| Formula | Space group | System | Method | Remark | Result | measured |
|---|---|---|---|---|---|---|
| zinc-blende indium(III) phosphide | - | - | RPBE | - | directional harmonic mean hole mass ⟨1/mh*⟩⁻¹ 0.091 m0 | hole mass 0.4 m_e (298 K) |
| InAl3P2As2 | P-4m2 | - | DFT (PBEsol) | - | directional harmonic mean hole mass ⟨1/mh*⟩⁻¹ 0.250 m0 | - |
| CaMg2Bi2 | #164 | P = 1 GPa | DFT (PBEsol) | - | directional harmonic mean hole mass ⟨1/mh*⟩⁻¹ 0.105 m0; GH 25.13 GPa; E_VRH 62.92 GPa; elastic constant C11 77.58 GPa; elastic constant C12 29.61 GPa | CaMg2Bi2 (P-3m1) at ambient pressure: hole mass 0.46 m_e (single crystal, density-of-states mass from room-temperature Seebeck and Hall data) |
| NaNCO | #160 | - | MS2 | - | directional harmonic mean hole mass ⟨1/mh*⟩⁻¹ 2.412 m0 | - |
| fluorite cadmium(II) fluoride | - | - | WC | - | directional harmonic mean hole mass ⟨1/mh*⟩⁻¹ 2.755 m0 | - |
| 3C-silicon carbide | - | -1.6% [110] uniaxial strain | PBE+D3(BJ) | - | directional harmonic mean hole mass ⟨1/mh*⟩⁻¹ 0.509 m0; E_strain 4.053 meV/atom; uniaxial stress (+ tensile, − compressive) -7.767 GPa | unstrained SiC (3C, F-43m): hole mass 0.45 m_e |
| Na5Li3Te4 | #215 | - | r2SCAN meta-GGA | - | directional harmonic mean hole mass ⟨1/mh*⟩⁻¹ 0.668 m0 | - |
| sinoite (disilicon dinitride oxide) | - | P = 4 GPa | DFT (PBEsol) | doubtful | directional harmonic mean hole mass ⟨1/mh*⟩⁻¹ 3.154 m0 | - |
| ZnSiN2 | R3m | +0.75% biaxial strain in the (0001) plane | PBE+D3(BJ) | - | directional harmonic mean hole mass ⟨1/mh*⟩⁻¹ 0.560 m0; GH 89.64 GPa; E_VRH 228.8 GPa; elastic constant C11 312.0 GPa; elastic constant C12 107.8 GPa | - |
| zinc-blende ZnS | - | P = 10 GPa | rSCAN | - | directional harmonic mean hole mass ⟨1/mh*⟩⁻¹ 0.397 m0 | ZnS (zincblende, F-43m) at ambient pressure: hole mass 0.59 m_e (300 K) |
| Li8SeO3 | #221 | - | LAK | - | directional harmonic mean hole mass ⟨1/mh*⟩⁻¹ 1.041 m0 | - |
| NaLi5S3 | Imm2 | - | WC | - | directional harmonic mean hole mass ⟨1/mh*⟩⁻¹ 0.777 m0 | - |